LDA gives the (11-20) surface of InAlP2 [P3m1] (10.0 Å film) (remark: doubtful: it includes the strain energy of another functional's geometry) a surface energy γ of 0.80 J m⁻².
SevenNet-l3i5 (machine-learned potential) gives sodium ozonide [#140] a formation enthalpy of -0.56 eV/atom.
PBE+D3(BJ) predicts that a Ga substitutional on Si (GaSi) (site 2 of 2) in MgZnSi2O6 [#146] (25% Ga doping) (remark: doubtful) has a net μ_spin per cell of 0.999 μB and a largest on-site spin moment of 0.104 μB.
MACE-MPA-0 (machine-learned potential) gives PtNiSi2 [#31] a volume per atom of 13.8 A^3/atom.
PBE predicts that the (010) surface plane of MgZn2O3 [#44] (14.7 Å thick layer) has an electron affinity χ of 4.50 eV.
r²SCAN gives a P substitutional on N (PN) (site 3 of 4) in Hf4Ti3N7 [#166] (14.3% P doping) an average DOS within approximately ±0.4 eV of the Fermi level of 0.373 states/eV per atom.
PBE predicts that a Hg substitutional on Na (HgNa) in nitratine (sodium nitrate) [#167] (1-in-8 replacement) has a lattice parameter along the a axis of 5.208 Å, a c-axis lattice parameter of 17.38 Å, a mean distance between the dopant and its 6 nearest neighbours of 2.661 Å and a change in average atomic volume of 3.889 %.
PBEsol gives the (11-20) surface plane of calcium magnesium silicide [#187] (9.1 Å thick layer) an E_vac − EF of 3.84 eV.
SevenNet-l3i5 (machine-learned potential) predicts that SnCa3Hf4O12 [Im-3] has a formation enthalpy of -3.15 eV/atom.
PBEsol predicts that a Br substitutional on Te (BrTe) (next to 3 Ag and 1 As) in AgCuAs2Te2 [#31] (1-in-8 replacement) has an average DOS within approximately ±0.4 eV of the Fermi level of 0.306 states/eV per atom.
r²SCAN gives neutral Na on the Cr site (NaCr) in NaCrN2 [#122] (32-atom supercell) an average DOS within approximately ±0.4 eV of the Fermi level of 0.150 states/eV per atom, a spin polarization around the Fermi energy of 70.11 %, a net μ_spin per cell of 3.011 μB and a largest on-site spin moment of 1.261 μB.
Experiment gives GaInO3 (P63/mmc) a volume of 11.42 Å³/atom (diffraction). PBEsol predicts that GaInO3 [#148] has a volume per atom of 11.2 A^3/atom.
LDA predicts that a (110) film of ScInN2 (about 9 Å thick ({100} on the underlying cubic axes)) has an E_vac − E_VBM of 4.16 eV.
Experimentally, bulk CdSe (hexagonal, P63mc) has a band gap of 1.74 eV. optB88-vdW gives the (10-10) surface plane of cadmoselite (cadmium selenide) (18.7 Å thick layer) a calculated smallest direct gap of 0.892 eV.
HSE06 gives Zr2SnPtS8 [#12] a calculated band gap Eg of 1.26 eV.
Measurements on MnAlGe (P4/nmm) find an ordered moment of 1.4 μB (powder, for Mn, neutron diffraction). rVV10 predicts that Cu2Sb-type manganese aluminum germanide [#129] has an average DOS within approximately ±0.2 eV of the Fermi level of 0.488 states/eV per atom, a spin polarization around the Fermi energy of -55.67 % and a largest on-site spin moment of 1.729 μB.
LDA gives Cd2ZnCl6 [#12] (remark: doubtful) a hole effective mass (harmonic mean over directions) of 1.949 mₑ.
HSE06 predicts that a Te substitutional on S (TeS) (next to 3 Cd and 1 Hg) in HgCdS2 [#186] (1-in-16 replacement) has a calculated widest band gap in the vicinity of the Fermi level of 1.018 eV and a calculated energy gap between occupied and unoccupied states of 1.018 eV.
GFN1-xTB (tight binding) gives SiSn [#187] a volume per atom of 27.3 A^3/atom.
PBE gives the (110) surface plane of gadolinium vanadate [#141] (5.1 Å thick layer) an E_vac − E_VBM of 7.41 eV.
HSE06@PBE predicts that a sheet of Hf2ZrS6 [C2/m] (1 layer) has a calculated band gap Eg of 2.10 eV.
r²SCAN gives a neutral Te vacancy (VTe) in hafnium ditelluride [#164] (27-atom supercell) an average DOS within approximately ±0.4 eV of the Fermi level of 0.327 states/eV per atom.
PBE+D3 predicts that AlGa3Sb4 [#215] has a GH of 30.61 GPa, a VRH Young's modulus of 76.65 GPa, an energy relative to the composition-weighted average of GaSb and AlSb in their F-43m forms of 3.120 meV per atom, a νH of 0.252, an empirical-model Hv of 4.622 GPa and a speed of sound (longitudinal, polycrystalline) of 4.279 km/s.
PBE0@PBE gives a sheet of Bi2Sb2SeSTe4 [Cm] (3 layers) a calculated band gap Eg of 0.75 eV.
PBEsol predicts that the (001) surface plane of tetragonal sodium borohydride [#137] (5.8 Å thick layer) has a film thickness (nucleus to nucleus) of 4.463 Å and a shortest interatomic contact of 1.230 Å.
PBE predicts that RbK3Se2Br12 [#115] has a formation enthalpy of -1.00 eV/atom.
PBEsol predicts that Y2ScGaAlN5 [#8] has a formation enthalpy of -1.33 eV/atom.
PBE predicts that KAlSeTe [#69] has a lattice parameter along the a axis of 6.793 Å, a lattice parameter b of 11.96 Å and a c-axis lattice parameter of 12.09 Å.
As measured, SiO2 (phase not stated) has an electron affinity of 0.9 eV. PBEsol gives the (0001) surface plane of quartz (silica) [#152] (10.9 Å thick layer) an electron affinity χ of 4.65 eV.
LAK gives a 2D slab of WSSe [#8] (2L) (remark: doubtful) an E_vac − E_VBM of 5.26 eV.
PBE predicts that the (0001) surface of hcp Gd [P63/mmc] (8.7 Å film) has a net spin moment of 7.87 μ_B/atom.
PBE gives a Zr substitutional on Y (ZrY) in cubic Laves phase yttrium dialuminide (1-in-8 replacement) an average DOS within approximately ±0.4 eV of the Fermi level of 0.492 states/eV per atom.